Simulation summary

PBEsol run on tetragonal barium tritelluride (BaTe3) (P-421m) (remark: doubtful) finished: ε_s = 62.6
PBE run on tetragonal spinel ZnV2O4 finished: volume = 10.7 Å3/atom; vs measured: ZnV2O4 (Fd-3m): volume = 10.62 Å³/atom (diffraction)
PBEsol run on 6H-SiC (P63mc), started as P63mc (form 2) (remark: doubtful: it includes the strain energy of another functional's geometry) finished: ΔE_f = -0.27 eV/atom; vs measured: formation enthalpy = -65.2 kJ/mol (6H, 298 K)
GW (G0W0@LDA) run on monoclinic HfPtS4 (P2/m), biaxial ε_∥ = +2%, (100) plane finished: calculated direct band gap = 1.397 eV
PW91 run on monoclinic Pb5CdTe6 (C2/m), uniaxial strain ∥ [010]: +4.5% finished: calculated bandgap energy = 0.53 eV
LDA run on trigonal CdMg5S3Te3 (P3m1) finished: ΔE_f = -1.04 eV/atom
SevenNet-l3i5 (machine-learned potential) run on orthorhombic HfNb5Ti4Si6 (Amm2) finished: volume = 15.9 Å3/atom
PBEsol run on GeSi4C5 (R3m), at 10 GPa finished: length of lattice vector a = 2.948 Å, cell parameter along the c axis = 41.56 Å, theoretical density = 3.902 g cm⁻³, average nearest-neighbour interatomic distance = 1.809 Å, shortest Ge–neighbor distance in the first coordination shell = 1.873 Å, distance from Ge to its farthest first-shell neighbor = 1.873 Å